AuCu3-type LaPd₃ was studied in DFT (PBEsol), where its lattice parameter along the a axis equals 4.151 angstrom, its density equals 10.64 g/cc and its mean distance to the closest neighbouring atom equals 2.935 angstrom. Experimentally, it has a = 4.228 Å (diffraction).
hawleyite (cadmium sulphide) ((001) in-plane biaxial strain of +4.5%) was studied in PET-OMAD-S (machine-learned potential), where its strain energy per atom equals 13.48 meV per atom and its avg. in-plane stress (+ = tension) equals 1.958 GPa.
Within DFT (PBEsol), trigonal Ta₂Si (ditantalum silicide) (space group P3̄m1) is found to have an in-plane ρλ product of 13.20 10⁻¹⁶ Ω m² and a (ρλ)_c of 18.95 10⁻¹⁶ Ω m².
tetragonal ordered CdS₀.₅Se₀.₅ (space group P4̄m2) was studied in DFT (PBE), where its hole effective mass (harmonic mean over directions) equals 0.209 m_0.